First-principles data

With r2SCAN+rVV10, we obtain for Zr6CB5 in P4/mmm a V/N of 14.4 Å³ per atom.
Calculations on B2 PdMn (+1.2% (001) biaxial strain) with r2SCAN meta-GGA (remark: not the ground state) yield a density ρ of 8.966 g/cm³, a ⟨d_NN⟩ of 2.689 Å, a shortest center-to-vertex distance in the Pd coordination polyhedron of 2.689 Å, a d_max from Pd to its first coordination shell of 2.689 Å and an out-of-plane strain ε_⊥ for the (001) orientation of -3.058 %.
With r2SCAN meta-GGA, we obtain for BaLiN in P4₂/mmc, #131 a density ρ of 4.263 g/cm³, a ⟨d_NN⟩ of 2.261 Å, a lattice constant a of 4.010 Å, a c-axis length of 7.669 Å and a mean distance between the barium site and the 4 closest atoms of 2.774 Å.
With r2SCAN meta-GGA, we obtain for ordered Ba₀.₂₅Sr₀.₇₅O in Pm3̄m, #221 a frequency of the lowest Γ-point optical mode (negative values denote imaginary frequencies) of 86.53 cm^-1, a lattice thermal conductivity (κ_xx + κ_yy + κ_zz)/3 at 300 K of 4.716 W m⁻¹ K⁻¹ and an average lattice thermal conductivity of the isotopically pure crystal at 300 K of 4.724 W m⁻¹ K⁻¹.
With HISS, we obtain for TiCu₄Te₂S₂ in Fmm2, #42 a calculated band-gap energy of 1.71 eV.
Calculations on TiSi3C4 in P3m1 (at 2.5 GPa) with WC yield a calculated band-gap energy of 0.98 eV.
With r2SCAN+D3(BJ), we obtain for 1T-PtS₂ in P3̄m1, #164 (+1.5% (101̄0) biaxial strain) a frequency of the lowest Γ-point optical mode (negative values denote imaginary frequencies) of 301.2 cm^-1.
Calculations on Ti₂HfN₂ in Immm, #71 (at 7.5 GPa) with PET-OMat-S (machine-learned potential) yield a frequency of the lowest Γ-point optical mode (negative values denote imaginary frequencies) of 119.5 cm^-1.
Calculations on NbKTe₂ in P6₃/mmc, #194 with r2SCAN meta-GGA yield a frequency of the lowest Γ-point optical mode (negative values denote imaginary frequencies) of 31.27 cm^-1, a lattice thermal conductivity (κ_xx + κ_yy + κ_zz)/3 at 300 K of 5.297 W m⁻¹ K⁻¹, a lattice contribution to the thermal conductivity normal to the c axis at 300 K of 6.295 W m⁻¹ K⁻¹, a κ_L along the c axis at 300 K of 3.301 W m⁻¹ K⁻¹ and an average lattice thermal conductivity of the isotopically pure crystal at 300 K of 5.435 W m⁻¹ K⁻¹.
With DFT (PBEsol), we obtain for AlPt₂Zr₂Sb in I4̄2d, #122 a frequency of the lowest Γ-point optical mode (negative values denote imaginary frequencies) of 97.45 cm^-1.
Calculations on TiSc₂Te₄ in Cmmm, #65 with DFT (PBEsol) yield a total magnetic moment per atom of 0.14 μB/atom.
Calculations on ZnBeS₂ in P4̄m2, #115 (+3% (001) biaxial strain) with r2SCAN meta-GGA yield a strain energy per atom of 11.18 meV/atom and an average in-plane stress (tensile positive) of 3.486 GPa.
Calculations on SnY₂Se in R3̄m, #166 with PET-OMat-S (machine-learned potential) yield an elastic stiffness constant C44 of 48.11 GPa, a ν_VRH of 0.300, a longitudinal sound velocity v_l (polycrystalline) of 4.073 km/s, a transverse acoustic velocity v_T in polycrystalline form of 2.177 km/s and a Debye temperature from elastic wave velocities of 240.3 K.
With DFT (PBEsol), we obtain for Bi₂O₂Se in I4/mmm, #139 (+1.5% (110) biaxial strain) a V/N of 18.6 Å³ per atom. In experiments on unstrained Bi2O2Se (I4/mmm), the volume is 18.49 Å³/atom (diffraction).
With r2SCAN+D3(BJ), we obtain for 2H-TaS₂ in P6₃/mmc, #194 (-1.5% uniaxial deformation along [11̄00]) a DOS near E_F (about ±0.2 eV) of 0.743 states/eV per atom, a strain energy per atom of 2.529 meV/atom and a uniaxial stress σ (positive in tension) of -2.821 GPa.
Calculations on BiNaSTe in R3m, #160 with DFT-LDA yield a V/N of 26.8 Å³ per atom.
Calculations on La₂SrO₄ in C2/m, #12 with r2SCAN+D3(BJ) yield a density ρ of 5.752 g/cm³, a ⟨d_NN⟩ of 2.297 Å, a lattice constant a of 21.29 Å, a lattice parameter b of 4.058 Å, a c-axis length of 5.743 Å and a conventional-cell β of 91.86 degrees.
Calculations on CuBS₂ in I4̄2d, #122 (+2.25% biaxial strain in (100), no Poisson relaxation) with DFT (PBEsol) yield a strain energy per atom of 11.80 meV/atom and an average in-plane stress (tensile positive) of 5.818 GPa.
With DFT (PBEsol), we obtain for RuScSr₂O₆ in Fm3̄m, #225 (using the Ba₂ScRuO₆ cell parameters) a total magnetic moment per atom of 0.27 μB/atom.
With PET-OMAD-S (machine-learned potential), we obtain for ordered In₀.₅Ga₀.₅As₀.₇₅Sb₀.₂₅ in P3m1, #156 (-0.8% uniaxial deformation along [11̄00]) a frequency of the lowest Γ-point optical mode (negative values denote imaginary frequencies) of 28.76 cm^-1.
Calculations on Co₂SbAsO₂ in P2₁, #4 with SOGGA11-X yield a calculated band-gap energy of 3.78 eV.
With DFT (PBEsol), we obtain for MoGe in Cmcm, #63 (using the MoSi cell parameters) a calculated band-gap energy of 0.00 eV.
With DFT (PBEsol), we obtain for PbCs₂Cl₃I in I4mm, #107 a mean clamped-ion dielectric constant of 3.493 and a n_∞ (orientational average) of 1.869.
With DFT (PBEsol), we obtain for MoN₂ in P6₃/mmc, #194 (at 2.5 GPa) a V/N of 9.2 Å³ per atom.
With r2SCAN meta-GGA, we obtain for Mg2CdO3 in Pmmm (on the lattice of Mg2ZnO3) a calculated band-gap energy of 2.27 eV.
Calculations on BaRh2GeAs in I4mm (+3% biaxial strain in the (001) plane, other dimensions held) with r2SCAN meta-GGA yield a DOS near E_F (about ±0.2 eV) of 0.548 states/eV per atom, a strain energy per atom of 24.41 meV/atom and an average in-plane stress (tensile positive) of 5.383 GPa.
Calculations on Cu₂NiSc₃ in Cmmm, #65 (+3% biaxial strain in (001), no Poisson relaxation) with r2SCAN meta-GGA yield a frequency of the lowest Γ-point optical mode (negative values denote imaginary frequencies) of 41.28 cm^-1.
With MS-PBEl, we obtain for BAl₄As₄Sb in I4̄m2, #119 an electron band mass of 0.21 mₑ.
With HSE06 hybrid DFT, we obtain for MAX-phase InZr₂N (+1.5% uniaxial deformation along [0001]) a V/N of 17.4 Å³ per atom.
With HSE06 hybrid DFT, we obtain for PbThRbCsS₄ in P2/m, #10 a calculated band-gap energy of 2.62 eV.
With r2SCAN meta-GGA, we obtain for ordered HgS₀.₆Te₀.₄ in I4̄m2, #119 (remark: without LO-TO splitting) a highest phonon wavenumber at q = 0 (without LO–TO splitting) of 242 cm^-1.
Calculations on Ag5Sn in P-62m (+2% biaxial strain in the (0001) plane) with DFT (PBEsol) yield a V/N of 18.0 Å³ per atom.